Simulation summary

compound, symmetry, system, experiment, method, remark, result
O5TiW, Amm2, -2.4% biaxial strain in the (001) plane, -, DFT (r2SCAN), doubtful, average DOS within approximately ±0.2 eV of the Fermi level 0.058 states/eV per atom
L12 Pt3Pb, Pm-3m, -, volume = 16.71 Å³/atom (diffraction), DFT (LDA), -, average volume per atom 16.4 Å3/atom
Ni2O4Zn, I41/a, on the lattice of Cu2ZnO4, -, HSEsol, -, total magnetic moment per atom 0.29 μB per atom
Sr2CoWO6, P21/c, -, "ordered moment = 2.35 μB (powder, for Co, 4 K, neutron diffraction)", PBE+U, -, largest atomic spin magnetic moment 2.740 Bohr magnetons
AgAuNi2In8, P422, -, -, DFT-PBEsol, -, crystallographic density Dx 9.371 g/cc; mean distance to the closest neighbouring atom 2.779 Å; length of lattice vector a 6.675 Å; c 5.333 Å; mean bond length between the Ni site and its 10 nearest neighbours 2.807 Å
TaNbCo4, P-3m1, +2% biaxial strain in the (0001) plane, -, DFT-PBE, -, length of lattice vector a 4.862 Å; c 7.616 Å; crystallographic density Dx 10.85 g/cc; mean distance to the closest neighbouring atom 2.498 Å; shortest center-to-vertex distance in the Co coordination polyhedron 2.371 Å; maximum first-shell bond length around cobalt 2.474 Å
AlO3V, R32, +1% uniaxial strain along [11-20], -, DFT-PBEsol, -, total magnetic moment per atom 0.40 μB per atom
Al2Cu, I4/mmm, at 6 GPa, -, DFT-PBE, -, average DOS within approximately ±0.2 eV of the Fermi level 0.362 states/eV per atom
N3Sc2Y, P-3m1, -, -, PW91, -, lowest zone-center optical phonon frequency (negative if imaginary) 146.4 cm^-1
Ag2In2SnSb, P-4m2, -, -, RPBE, -, E_form 0.06 eV atom⁻¹
CoMnNi3Pd3, P-4m2, +1% biaxial strain in the (001) plane, -, DFT-PBE, -, total magnetic moment per atom 1.06 μB per atom
AlLaS3, I-4m2, on the lattice of LaAlSe3, -, PET-OMat-S+D3(BJ) (machine-learned potential), -, Hill-averaged shear modulus GH 23.40 GPa; polycrystalline Young's modulus (Hill) 57.54 GPa; elastic modulus C11 88.78 GPa; elastic modulus C12 22.60 GPa; elastic modulus C13 7.43 GPa; elastic modulus C33 71.42 GPa
SSe2SnTeTi, -, "2D sheet, +1% biaxial strain in its plane", -, PET-MAD-S 1.6+D3(BJ) (machine-learned potential), -, strain energy 1.768 meV/atom; average in-plane stress (tensile positive) 0.694 N/m
MoSSe, P63mc, +2.4% biaxial strain in the (0001) plane, -, GFN1-xTB (tight binding), doubtful: it relaxed to a cell whose proportions differ from the given one's by over 8%, lowest zone-center optical phonon frequency (negative if imaginary) 14.63 cm^-1
cubic perovskite strontium cobaltate, Pm-3m, -0.5% biaxial strain in the (001) plane, "SrCoO3 (cubic perovskite, Pm-3m): ordered moment = 2.5 μB (single crystal, for Co, high-pressure synthesis)", RPBE, -, average DOS within approximately ±0.2 eV of the Fermi level 0.693 states/eV per atom; spin polarization near EF -75.57 %; largest atomic spin magnetic moment 1.753 Bohr magnetons
KMnNaO2, Cccm, -, -, DFT (r2SCAN), -, total magnetic moment per atom 0.00 μB per atom
tetragonal BaTiO3, P4mm, +2% uniaxial strain along [100], unstrained BaTiO3 (P4mm): volume = 12.86 Å³/atom (diffraction), DFT (LDA), -, average volume per atom 12.5 Å3/atom
IMgSbZn, P3m1, -, -, SevenNet-0 (machine-learned potential), doubtful: it relaxed to a cell whose proportions differ from the given one's by over 8%, E_form -0.38 eV atom⁻¹
BaFe2O6Zr, R3, -, -, DFT-PBEsol, -, largest atomic spin magnetic moment 3.642 Bohr magnetons
MnNiPdPt, Pmmm, -, -, DFT (LDA), -, total magnetic moment per atom 1.17 μB per atom
AsClMg2, P3m1, -2.4% biaxial strain in the (0001) plane, -, PBE+D3(BJ), -, average volume per atom 22.1 Å3/atom
potassium trifluorocobaltate(II) (KCoF3), P4/mmm, at 6 GPa, "KCoF3 (P4/mmm) at ambient pressure: ordered moment = 3.33 μB (powder, for Co, neutron diffraction)", DFT-PBEsol, -, average DOS within approximately ±0.4 eV of the Fermi level 0.670 states/eV per atom; largest atomic spin magnetic moment 2.570 Bohr magnetons
MoO6W, P21/m, +1% biaxial strain in the (001) plane, -, PBE0@PBE, -, theoretical minimum direct band gap 4.386 eV
CGe4PbSi4, R3m, at 3 GPa, -, PET-OMAD-S (machine-learned potential), -, average volume per atom 19.3 Å3/atom
Li2NbO6V, R-3, -, -, SevenNet-0 (machine-learned potential), -, lowest zone-center optical phonon frequency (negative if imaginary) -218.9 cm^-1
MgTe4Zn3, Pm, -, -, MACE-MPA-0 (machine-learned potential), -, E_form -0.59 eV atom⁻¹
Ge2SSe, P21/c, -, -, r²SCAN+rVV10, -, crystallographic density Dx 4.726 g/cc; mean distance to the closest neighbouring atom 2.458 Å; length of lattice vector a 7.407 Å; b-axis lattice constant 4.485 Å; c 10.84 Å; conventional-cell β 90.09 degrees
Te4TiZr, -, "2D sheet, +3% biaxial strain in its plane", -, DFT-PBEsol, -, work function Φ 4.98 eV
SSe2TeZn4, Pm, -1.5% biaxial strain in the (010) plane, -, DFT-PBEsol, -, average volume per atom 22.4 Å3/atom
C5GePb6, P31m, -, -, DFT (r2SCAN), -, average DOS within approximately ±0.4 eV of the Fermi level 0.059 states/eV per atom
As2Ga5InN8, P-42m, -, -, GFN1-xTB (tight binding), -, average volume per atom 13.8 Å3/atom
Fe2SeTe, P4mm, -, -, rev-vdW-DF2, -, E_form -0.14 eV atom⁻¹